Calculated properties

Formula, Space group, Case, Method, Volume [Å³/atom], experimental value
RuCu4Al5, "P4/mmm, No. 123", -, PBEsol, 13, -
GdSc5TeO12, P1, -, PBEsol, 12, -
Hf2TiSSe5, Cm, -, SCAN+rVV10, 24, -
AgTaCu2, P-6m2, -, r²SCAN, 15, -
NaF (sodium fluoride), "P63/mmc, No. 194", -, r²SCAN, 15, "NaF (Fm-3m): volume 12.49 Å³/atom (341 K, diffraction)"
Ti2NiAl3, R-3m, -, PET-OMat-S (machine-learned potential), 15, -
Zr3V3C5N, "P4/mmm, No. 123", -, PBEsol, 11, -
BaAl2Cd2, "I4/mmm, No. 139", -, HSE06, 26, -
Ni2In3, "P-3m1, No. 164", +0.8% uniaxial strain along [11-20], r²SCAN, 18, unstrained Ni2In3 (P-3m1): volume 17.65 Å³/atom (diffraction)
B1 silver chloride, -, -, PET-OMat-S (machine-learned potential), 22, volume 21.33 Å³/atom (diffraction)
delafossite CuAlO2, R-3m, +1% biaxial strain in the (10-10) plane, PBEsol, 10, unstrained CuAlO2 (R-3m): volume 10.04 Å³/atom (diffraction)
WV3C4, "Amm2, No. 38", -, r2SCAN+SOC, 12, -
LiTcCl6, "C2/m, No. 12", -, LDA, 20, -
SbAlF6, "R-3, No. 148", -, vdW-DF2, 14, -
ZnAg, "P-3m1, No. 164", -, r2SCAN+SOC, 16, ZnAg (Pm-3m): volume 15.72 Å³/atom (diffraction)
Au2AgGa2, "P-3m1, No. 164", -, AM05, 19, -